Computed values

Compound & Space group & Case & measured & Theory & Remark & Result \\
\hline
Y$_{2}$SCl$_{2}$ & R$\bar{3}$m, #166 & - & - & isotropic Eliashberg theory in PBEsol & - & isotropic Migdal–Eliashberg critical temperature 1.3 K \\
Sr2ZnO3 & C2/c & - & - & r²SCAN & - & calculated smallest direct gap 3.14 eV \\
Mg$_{5}$Te$_{4}$S & I$\bar{4}$, #82 & temperature: 300 & - & r2SCAN+rVV10 & - & lattice thermal conductivity along the most conductive direction at 300 K (BTE, r2SCAN) 8.06 W/m·K; isotopically pure average lattice thermal conductivity at 300 K (r2SCAN, BTE) 7.99 W/m·K; four-phonon scattering fraction for heat-carrying modes at 300 K from the Boltzmann transport equation with r2SCAN 14.0 %; phonon mean free path at 50% cumulative lattice thermal conductivity at 300 K (BTE, r2SCAN) 165.9 nm; r2SCAN phonon thermal conductivity in the a direction at 300 K from Boltzmann transport theory 8.06 W/m·K; BTE-calculated b-direction phonon thermal conductivity κ$_{ph}$ at 300 K in r2SCAN 8.06 W/m·K \\
MnFeAl & P4/nmm & - & - & r²SCAN & - & maximum magnetic moment on an individual atom 3.55 μ_B; saturation magnetisation μ_0M_s 0.00 T; magnitude of the spin polarization at the Fermi level 0.00 %; E(lowest non-FM order) − E(FM) -5 meV per magnetic atom \\
GdO(NO$_{3}$) (gadolinium oxynitrate) & Aem2, #39 & - & - & HSE06 & - & calculated VBM–CBM gap 5.0 eV \\
ZrTa$_{3}$C$_{4}$ & I4/mmm, #139 & - & - & r²SCAN & - & G 222 GPa; modulus of elasticity 538 GPa \\
CeHf3O8 & P-1 & - & - & r2SCAN+rVV10 & - & volumetric mass density 9.27 g/cm3; E$_{hull}$ (compound itself excluded from the hull) 64 meV atom⁻¹; atomization energy per atom 7.71 eV atom⁻¹ \\
In$_{2}$TiO$_{5}$ (indium titanate) & Pnma, #62 & - & - & r²SCAN & - & ε$_{elec}$ from r2SCAN 4.94 \\
Rb$_{2}$K$_{12}$Se$_{7}$ & P$\bar{6}$, #174 & - & - & HSE06 & - & calculated VBM–CBM gap 2.7 eV \\
La$_{6}$OsO$_{12}$ & R$\bar{3}$, #148 & - & - & r²SCAN & - & volume per atom 16 Å³/atom \\
CuCr2O4 & I41/amd & - & - & Boltzmann equation in the hybrid HSE06 & without scattering by spins & max-to-min anisotropy ratio of the phonon thermal conductivity at 300 K from HSE06 BTE calculations 1.27; LTC in the most thermally resistive direction at 300 K from the phonon Boltzmann equation at the HSE06 level 6.05 W/m·K; κ$_{l}$,avg (HSE06, T = 300 K) 7.12 W/m·K \\
SrIn2P2 & P63/mmc & - & - & HSE06 & without LO-TO splitting & top zone-centre optical mode 287 cm-1 \\
KSr$_{2}$TaO$_{5}$ & I4/mcm, #140 & - & - & TASK & - & calculated VBM–CBM gap 3.9 eV \\
CaTi(BO3)2 & R-3 & (2-1-16) surface & - & r²SCAN & - & surface energy 0.9 J/m^2 \\
Ba$_{2}$NdSbO$_{6}$ & R$\bar{3}$, #148 & - & - & the Hubbard-I limit (on PBEsol, with multiplets scaled to measurement) & - & f-ion valence in the Hubbard-I approximation 3; Hubbard-I charge-transfer energy Δ$_{CT}$ (filled bands → f shell) 5.4 eV \\
chalcopyrite ZnSiAs2 & I-42d & - & band gap 1.7 eV (chalcopyrite, 298 K) & HSE06+D3 & - & calculated VBM–CBM gap 1.7 eV \\
BaAg$_{2}$SiTe$_{4}$ & I222, #23 & - & - & r²SCAN & - & EPC constant λ at a p-type doping level of 0.1 holes/atom (r2SCAN) 0.50; ω$_{log}$ (r2SCAN, 0.1 holes/atom) 4.7 meV; T$_{c}$ (anisotropic, r2SCAN, 0.1 holes/atom) 0.7 K; SC transition temperature (r2SCAN, hole-doped, 0.1 h⁺/atom) 0.6 K \\
Hf$_{2}$ZnN & Cmcm, #63 & - & - & r2SCAN, for the best-conducting or the mean polarisation & above a zero of ε1 at 1.69 eV that is too damped to count & lowest plasmon excitation energy (polarization-averaged or polarized along the best-conducting direction) 16.09 eV \\
MgZnTeSe & R3m, #160 & (11$\bar{2}$0) surface & - & r2SCAN+rVV10 & - & surface energy 0.5 J/m^2 \\
La3HgO & Imma & - & - & the bands' velocities (r2SCAN, with PBEsol's spin-orbit correction) & - & plasma frequency ω$_{p}$ (r²SCAN, with any spin-orbit correction) 2.70 eV \\
CaSn(BO3)2 & R-3 & - & - & r2SCANh & - & high-frequency dielectric constant ε$_{∞}$ 3.00; frequency of the lowest Γ-point optical mode 173 cm-1; highest zone-centre vibrational frequency including the LO shift 1418 cm-1 \\
Th$_{4}$B$_{2}$C$_{4}$O & C2/m, #12 & - & - & r²SCAN & - & volumetric mass density 10.12 g/cm3; E$_{hull}$ (compound itself excluded from the hull) -12 meV atom⁻¹; atomization energy per atom 7.34 eV atom⁻¹; density of states at the Fermi energy 0.23 per eV per atom \\
Mg$_{8}$Mn$_{3}$O$_{11}$ & R$\bar{3}$m, #166 & - & - & Boltzmann equation in r2SCAN+U & without scattering by spins & ratio of κ$_{ph}$ along the most conductive direction to that along the least conductive (300 K, Boltzmann equation, r²SCAN+U) 1.61; κ$_{lat}$ along the lowest-conductivity axis (T = 300 K, BTE, r²SCAN+U) 8.77 W/m·K; average lattice thermal conductivity at 300 K (r2SCAN+U) 12.34 W/m·K \\
MgCdTeSe & R3m & temperature: 300 & - & Boltzmann equation in the hybrid HSE06 & - & HSE06-BTE ⟨κ$_{l}$⟩ at 300 K 7.90 W/m·K; LTC in the most thermally resistive direction at 300 K from the phonon Boltzmann equation at the HSE06 level 6.83 W/m·K; max-to-min anisotropy ratio of the phonon thermal conductivity at 300 K from HSE06 BTE calculations 1.24; phonon ⟨Γ/ω⟩ at 300 K (HSE06, BTE) 1.25 %; proportion of lattice thermal conductivity due to interband phonon tunnelling at 300 K (Boltzmann transport, HSE06) 0.63 % \\
Mg$_{2}$Pd$_{5}$Te & Pbam, #55 & - & - & r²SCAN & - & net spin moment 0.0 Bohr magnetons per atom \\
NaMg$_{2}$F$_{5}$ & Cmcm, #63 & - & - & Boltzmann equation in r2SCAN & - & off-diagonal fraction κ$_{OD}$/κ$_{L}$ at 300 K (BTE, r2SCAN) 15.82 %; ratio of κ$_{L}$ in the most conductive direction to that in the least conductive at 300 K (Boltzmann transport, r²SCAN) 1.53; κ$_{lat}$ along the lowest-conductivity axis (T = 300 K, BTE, r²SCAN) 3.82 W/m·K; average phonon linewidth-to-frequency ratio at 300 K from the Boltzmann transport equation with r2SCAN 3.51 %; r2SCAN direction-averaged lattice thermal conductivity κ$_{L}$ at 300 K 4.8 W/m·K \\
MgCd$_{2}$Se$_{2}$S & Cmc2$_{1}$, #36 & temperature: 300, mass of: Cd, mass: 200.6 & - & Boltzmann equation in the hybrid HSE06, with Cd's mass set to 200.6 & - & coherence fraction κ$_{C}$/κ$_{L}$ at 300 K (HSE06 phonon BTE, one element's mass changed) 1.00 %; relative contribution of four-phonon processes to the scattering of heat-carrying modes at 300 K, from the HSE06 Boltzmann transport equation with the atomic mass of one element modified 17.0 %; phonon mean free path at 50% cumulative lattice thermal conductivity at 300 K (BTE, HSE06, one element's mass changed) 227.7 nm; κ$_{L}$ along a at 300 K (HSE06 BTE, one element's mass changed) 4.23 W/m·K; HSE06 phonon thermal conductivity in the b direction at 300 K from Boltzmann transport theory with one element's mass artificially altered 4.39 W/m·K; c-axis κ$_{L}$ at 300 K (HSE06, phonon BTE, one element's mass modified) 4.84 W/m·K \\
TaNb$_{4}$C$_{4}$ & C2/m, #12 & - & - & r2SCAN+rVV10 & - & volumetric mass density 9.06 g/cm3; E$_{hull}$ (compound itself excluded from the hull) 16 meV atom⁻¹; atomization energy per atom 8.07 eV atom⁻¹; density of states at the Fermi energy 0.29 per eV per atom \\
Y$_{3}$Se$_{2}$S$_{2}$ & C2/m, #12 & - & - & r²SCAN & - & electrical resistivity of a square nanowire 8 nm wide at 300 K (r2SCAN, with any SOC correction) 47.4 micro-ohm cm; electron Drude lifetime τ$_{D}$ at T = 300 K from r2SCAN, with spin–orbit correction if any 13.2 fs; ρ$_{ph}$(77 K) from Ziman's formula (r2SCAN, with any SOC correction) 5.83 micro-ohm cm; plasma frequency ω$_{p}$ (r²SCAN, with any spin-orbit correction) 3.11 eV; d ln ρ$_{e}$-ph/dT at T = 300 K (r2SCAN, SOC-corrected where applicable) 0.366 % per K; resistivity anisotropy ρ$_{max}$/ρ$_{min}$ 2.07 \\
LaYIn$_{6}$ & P4/mmm, #123 & - & - & r²SCAN & - & volume per atom 26 Å³/atom \\
tetragonal bismuthyl chloride & - & - & volume 18.59 Å³/atom (diffraction) & rev-vdW-DF2 & - & volume per atom 19 Å³/atom \\
NiWO$_{4}$ (nickel(II) tungstate) & P2/c, #13 & - & band gap 3.0 eV (monoclinic wolframite, powder, 300 K, optical absorption); NiWO4 (P2/c): smallest direct gap 3.0 eV (nanostructure, UV-Vis-NIR absorbance) & r2SCAN+U & - & calculated smallest direct gap 3.29 eV; calculated band gap with SOC 3.12 eV \\